When orthorhombic germanium telluride is calculated with r2SCAN+rVV10, the bulk modulus is 29 GPa. In experiments on GeTe (R3m), the bulk modulus is 36.7 GPa (resonant ultrasound spectroscopy at room temperature).